{"formula": "1T-TiSSe", "xc": "rev-vdW-DF2", "lowest optical phonon at the zone centre (negative if imaginary) [cm⁻¹]": 124.6}
{"formula": "Li₂ZrMoO₆", "sg": "R3", "case": "+4.5% shear strain between [11-20] and [0001]", "xc": "GGA-PBE", "mean distance to the nearest neighbour [Å]": 1.931, "shortest distance from Li to its first shell of neighbours [Å]": 1.994, "longest distance from Li to its first shell of neighbours [Å]": 2.232}
{"formula": "SrGaSiH", "sg": "P3m1", "xc": "GGA-PBE", "volume [Å³/atom]": 19.0, "experiment": "volume = 19.00 Å³/atom (diffraction)"}
{"formula": "Cu₂S", "sg": "Pn3̄m", "xc": "GGA-PBE", "volume [Å³/atom]": 20.3, "experiment": "Cu2S (P43212): volume = 15.02 Å³/atom (diffraction)"}
{"formula": "ordered Cd₀.₅Hg₀.₅Te", "sg": "Pmn2₁", "xc": "PET-OMat-S (machine-learned potential)", "volume [Å³/atom]": 36.7}
{"formula": "ordered Ge₀.₂₅Si₀.₇₅C", "sg": "Pmm2", "xc": "GFN1-xTB (tight binding)", "remark": "without LO-TO splitting", "highest zone-center phonon frequency [cm-1]": 740}
{"formula": "VNbS4", "case": "sheet, +2% uniaxial strain along a shortest lattice vector", "xc": "GGA-PBE", "transverse strain in the plane [%]": -0.688}
{"formula": "KAgB₂H₈", "sg": "P3m1", "xc": "PBE0@PBE", "calculated smallest direct gap [eV]": 5.348}
{"formula": "CoNi₃Si₈", "sg": "Cmmm", "case": "+4.5% uniaxial strain along [010]", "xc": "DFT-LDA", "density of states within about 0.4 eV of the Fermi level [states/eV per atom]": 0.222}
{"formula": "LiC12", "sg": "P6/mmm", "case": "+1.2% uniaxial strain along [1-100]", "xc": "PBE+D3(BJ)", "volume [Å³/atom]": 8.7}
{"formula": "NaLiW2O4", "sg": "C2/m", "case": "+3% uniaxial strain along [010]", "xc": "GGA-PBEsol", "longest distance from W to its first shell of neighbours [Å]": 2.160, "mean transverse strain [%]": -0.697}
{"formula": "SnPbSi₆", "sg": "R3m", "xc": "PET-MAD-S 1.6 (machine-learned potential)", "volume [Å³/atom]": 24.0}